Simulation summary

| compound | space group | system | theory | remark | average volume per atom [Å^3/atom] | expt. |
|---|---|---|---|---|---|---|
| Au2Cu | C2/m | - | HSE06 hybrid DFT | - | 15.7 | - |
| BaCaPtO3 | C2/m | - | vdW-DF2 | - | 16.8 | - |
| Zn5Ca3O8 | P3m1 | - | r2SCAN meta-GGA | - | 13.8 | - |
| YLiTe2 | P4/mmm | - | vdW-DF3-opt1 | - | 27.9 | - |
| YScGa2 | Amm2 | - | MS-B86bl | - | 22.2 | - |
| ZnRhZrMg | F-43m | - | r²SCAN-L | - | 16.9 | - |
| Pt3Nb5 | Cmmm | - | r²SCAN+SOC | - | 16.8 | - |
| hexagonal titanium diboride | - | - | DFT (PBEsol) | - | 8.4 | volume 8.59 Å³/atom (diffraction) |
| AgZnCaBa | Amm2 | - | DFT (PBEsol) | - | 30.0 | - |
| RbKAgP | P21/m | - | HSE06 hybrid DFT | - | 30.3 | - |
| VMgGe | P4/nmm | external pressure of 6 GPa | HSEsol | - | 15.3 | - |
| Ru4NiPdAl4 | Amm2 | - | HSE06 hybrid DFT | - | 13.2 | - |
| AuHf4SiC2 | P-6m2 | - | DFT (PBEsol) | - | 15.6 | - |
| AuPdZr4 | I422 | - | r2SCAN meta-GGA | - | 20.6 | - |
| Mg3HgS4 | P-43m | -2.25% uniaxial strain along [001] | DFT-LDA | - | 22.4 | - |
| tetragonal platinum(II) sulfide | - | external pressure of 3 GPa | HSE06 hybrid DFT | - | 18.2 | PtS (P42/mmc) at ambient pressure: volume 18.36 Å³/atom (diffraction) |
| CsSnFBr2 | P21/m | at 6 GPa | MACE-MPA-0 (machine-learned potential) | - | 26.3 | - |
| LaBaF5 | C2/c | - | DFT (PBEsol) | - | 16.2 | - |
| Ge3Si | P-4m2 | at 8 GPa | r2SCAN meta-GGA | - | 20.3 | - |
| delafossite AgAlO2 | R-3m | - | B1WC | - | 10.8 | AgAlO2 (P63/mmc): volume 11.09 Å³/atom (diffraction) |
| CoBaO2 | Cmcm | - | MACE-MPA-0 (machine-learned potential) | doubtful: it relaxed to a cell whose proportions differ from the given one's by over 8% | 17.4 | CoBaO2 (P3121): volume 16.62 Å³/atom (diffraction) |
| Ga5InSb6 | R3 | biaxially strained by +1% in the (0001) plane | PET-OMAD-S (machine-learned potential) | - | 29.9 | - |
| At2I | C2 | - | rVV10 | - | 45.6 | - |
| Mg4STe3 | Pmm2 | - | r2SCAN meta-GGA | - | 30.6 | - |